crystal, space group, case, experiment, functional, remark, result
LiCuO, Cmme, -, LiCuO (I4/mmm): volume = 11.50 Å³/atom (diffraction), PBE, -, V/N 13 Å³ per atom
LaLuAl2O6, "I-42m, tetragonal", "uniaxial strain ∥ [110]: +2%, transverse dimensions constant", -, r2SCAN0+D4, -, calculated Eg (direct) 6.481 eV
L12 Fe3Pt, Pm-3m, at 6 GPa, Fe3Pt (Pm-3m) at ambient pressure: ordered moment = 2.7 μB (for Fe), r2SCAN, -, DOS within ~0.2 eV of EF 0.978 states/eV per atom; DOS spin polarization near EF -68.35 %; maximum site-projected spin moment 3.006 μ_B
L21 ZnCo2Ge, -, under 8 GPa pressure, -, CHGNet 0.3.0 (machine-learned potential), -, V/N 11 Å³ per atom
CdZnS2, P3m1, -, -, PBE+D3, -, V/N 22 Å³ per atom
bcc tungsten, -, -, "longitudinal speed of sound = 5410 m/s, transverse speed of sound = 2870 m/s, or 2.87 km/s (bcc), Debye temperature = 310 K (3-layer polytype, calorimetric, Debye curve fitted where Cm = half of 3R)", GFN1-xTB (tight binding), -, "polycrystalline P-wave velocity 5.133 km/s; speed of sound (shear waves, polycrystal) 2.807 km/s; Debye temperature from elastic constants 361.8 K"
Hf3S4Se2, "P3m1, trigonal", -, -, B3LYP, -, calculated energy band gap 1.7 eV
InB2N3, "Cmcm, orthorhombic", -, -, SevenNet-0 (machine-learned potential), doubtful: it includes the strain energy of another functional's geometry, ΔHf -0.4 eV per atom
Sn2GePb, "Pm, monoclinic", -, -, rev-vdW-DF2, -, DOS within ~0.4 eV of EF 0.211 states/eV per atom
ZnGa6SiN8, "P-42m, tetragonal", -, -, mBJ, -, calculated energy band gap 2.7 eV
Ba2ZrPbO6, Fm-3m, -2% biaxial strain in the (001) plane, -, r2SCAN+rVV10, -, calculated energy band gap 2.7 eV
body-centered tetragonal zinc(II) oxide, -, ε_biax = +1% in the (001) plane, "unstrained ZnO (P63mc): volume = 11.90 Å³/atom (298 K, diffraction)", PET-MAD-S 1.6 (machine-learned potential), -, V/N 12 Å³ per atom
ordered Si1.5Ge0.5C, "P3m1, trigonal", under 1.5 GPa pressure, -, rev-vdW-DF2, -, a 3.019 Å; c-axis length 20.83 Å; mass density 3.654 g cm⁻³; average nearest-neighbor distance 1.974 Å; min. Si–1NN distance 1.857 Å; largest Si–ligand distance in the first coordination shell 1.900 Å
SnGeSb4Te8, -, "2D sheet, uniaxial Δa/a0 = -1%, with a the shortest lattice vector", -, PBE, -, electron affinity 4.2 eV
ordered PtGe0.375Si0.625, "Pm, monoclinic", -, -, PBE, -, V/N 16 Å³ per atom
Fe3Co2Ni7, "Pmmm, orthorhombic", ε_biax = -3% in the (001) plane, -, PBE, -, a 3.406 Å; b-axis length 3.487 Å; c-axis length 10.89 Å; mass density 8.942 g cm⁻³; average nearest-neighbor distance 2.437 Å; min. Fe–1NN distance 2.437 Å